Computed values

According to SevenNet-l3i5 (machine-learned potential), CuInSn (P3m1) has a bulk modulus B_0 of 54 GPa. According to MACE-MPA-0+D3(BJ) (machine-learned potential), Y₂Ga₂AlN₅ (R3̄m) has a bulk modulus B_0 of 197 GPa. According to optB86b-vdW, Cu (Fm-3m) has a bulk modulus B_0 of 149 GPa. Experimentally, Cu (Fm-3m) has a bulk modulus of 140 GPa (cold-drawn). At the PBE level, rock-salt yttrium antimonide shows a bulk modulus B_0 of 60 GPa. Experiment gives it a bulk modulus of 66 GPa (NaCl type). At the PET-OMat-S (machine-learned potential) level, ScMn₆Sn₃Si₃ (P6̄m2) shows a bulk modulus B_0 of 114 GPa. At the LDA level, scandium nitride (ScN) (P6₃/mmc) shows a bulk modulus B_0 of 183 GPa. Measurements on ScN (Fm-3m) find a bulk modulus of 221 GPa (powder, synchrotron XRD in a diamond anvil cell to 53.9 GPa). At the SevenNet-0 (machine-learned potential) level, CoPtNi₂ (Pmmm) shows a bulk modulus B_0 of 243 GPa. At the PET-OMAD-S+D3(BJ) (machine-learned potential) level, ordered InP₀.₂₅As₀.₇₅ (Cmm2) shows a bulk modulus B_0 of 62 GPa. At the LDA level, InGa2PAs2 (I-4m2) shows a bulk modulus B_0 of 72 GPa. At the r2SCAN level, tantalum arsenide (TaAs) (P6₃/mmc) shows a bulk modulus B_0 of 181 GPa. At the PBE level, ScInN2 (P4/mmm) shows a bulk modulus B_0 of 172 GPa. At the PBE level, MnGeO₄ (Cmmm) (remark: not the ground state) shows a bulk modulus B_0 of 215 GPa. According to PBE, ordered In₀.₄Ga₀.₆P₀.₆As₀.₄ (Cm) has a bulk modulus B_0 of 62 GPa. At the PET-OMAD-S+D3(BJ) (machine-learned potential) level, potassium arsenide (K₃As) (P6₃/mmc) (on the lattice of K3P) shows a bulk modulus B_0 of 20 GPa. According to PET-OMAD-S (machine-learned potential), ordered CdS₀.₂₅Se₀.₂₅Te₀.₅ (Pm) has a bulk modulus B_0 of 46 GPa. According to MACE-MPA-0 (machine-learned potential), Fe2Co3Pd3 (Fmmm) has a bulk modulus B_0 of 173 GPa.